{"formula": "FeMnB₃ (001)", "sg": "Cmcm, orthorhombic", "case": "5.9 Å film", "xc": "hybrid DFT (HSE06)", "work function φ [eV]": 5.0}
{"formula": "KInSe", "sg": "Cmcm", "case": "(110) surface, 11.8 Å film", "xc": "DFT-PBEsol", "electron affinity χ [eV]": 3.8}
{"formula": "NiRb₂F₅", "sg": "P4/mmm, tetragonal", "xc": "r²SCAN+rVV10", "maximum site-projected spin moment [Bohr magnetons]": 0.912}
{"formula": "TaNi2Te3", "case": "sheet", "xc": "hybrid DFT (HSE06)", "density of states within about 0.4 eV of the Fermi energy [states/eV per atom]": 0.267}
{"formula": "ScLaGeO₅", "sg": "C2/c, monoclinic", "case": "sulfur-on-oxygen substitution (S_O) (site 1 of 3), 10% S", "xc": "DFT (r2SCAN)", "calculated width of the largest electronic gap close to E_F [eV]": 2.652, "calculated energy gap between occupied and unoccupied states [eV]": 2.652}
{"formula": "ZrTa2MoS8", "sg": "Pmm2", "case": "neutral S vacancy (next to 1 Ta and 2 Zr), 24-atom cell, from the pure elements", "xc": "r²SCAN+rVV10", "remark": "doubtful", "formation energy E_f [eV]": 2.7}
{"formula": "Sr₂SiS₄", "sg": "P2₁/m, monoclinic", "xc": "DD-r²SCANH", "calculated width of the largest electronic gap close to E_F [eV]": 4.811, "calculated energy gap between occupied and unoccupied states [eV]": 4.811, "lab value": "optical gap 4.35 eV (roughly, the onset of absorption, at an unstated temperature, by diffuse reflectance, on a powder)"}
{"formula": "Sr2Sn2ZnCdSb4", "sg": "Cm", "xc": "MS-PBEl", "calculated electronic band gap [eV]": 0.0}
{"formula": "glaserite-type Rb₁.₅Na₀.₅RuO₄", "case": "neutral rubidium self-interstitial (Rbᵢ), 28-atom cell", "xc": "DFT (LDA)", "net spin magnetization integrated over the cell [Bohr magnetons]": 7, "maximum site-projected spin moment [Bohr magnetons]": 0.698}
{"formula": "HgCd₂Te₃", "sg": "C2, monoclinic", "case": "vanadium-on-cadmium substitution, 25% V", "xc": "PBEsol+DMFT", "max. long-lived d moment (PM state) [Bohr magnetons]": 3.138, "maximum instantaneous local moment of a d shell [Bohr magnetons]": 3.329}
{"formula": "Sn₂ZrHf₂Se₁₀", "sg": "P-1, triclinic", "case": "neutral selenium vacancy (V_Se) (next to 1 Sn and 2 Zr), 30-atom cell", "xc": "rVV10", "density of states within about 0.4 eV of the Fermi energy [states/eV per atom]": 0.217}
{"formula": "Tl₂AgPdCl₆", "sg": "Fm-3m, cubic", "case": "zinc-on-thallium substitution (Zn_Tl), 1 in 8", "xc": "hybrid DFT (HSE06)", "remark": "doubtful", "density of states within about 0.4 eV of the Fermi energy [states/eV per atom]": 0.293}
{"formula": "VMoTa₂S₈", "sg": "Pmm2, orthorhombic", "case": "chlorine-on-sulfur substitution (Cl_S) (next to 2 Ta and 1 V), 12.5% Cl", "xc": "DFT (r2SCAN)", "density of states within about 0.4 eV of the Fermi energy [states/eV per atom]": 0.369, "spin polarisation of the electronic states near the Fermi level [%]": -8.89, "net spin magnetization integrated over the cell [Bohr magnetons]": 0.935, "maximum site-projected spin moment [Bohr magnetons]": 0.923}
{"formula": "Mn₂TaGe (110)", "sg": "Fm-3m, cubic", "case": "6.2 Å film", "xc": "CHGNet 0.3.0 (machine-learned potential)", "surface energy γ [J/m²]": 1.2}
{"formula": "GaAu₂Mg₃Ca₂ (010)", "sg": "Cm, monoclinic", "case": "8.7 Å film", "xc": "SOGGA", "work function φ [eV]": 3.4}
{"formula": "RuY₆I₁₀", "sg": "P-1, triclinic", "case": "neutral argon at an interstitial site (Arᵢ), 34-atom cell", "xc": "DFT (r2SCAN)", "maximum displacement of a host atom from its unrelaxed position [Å]": 0.398}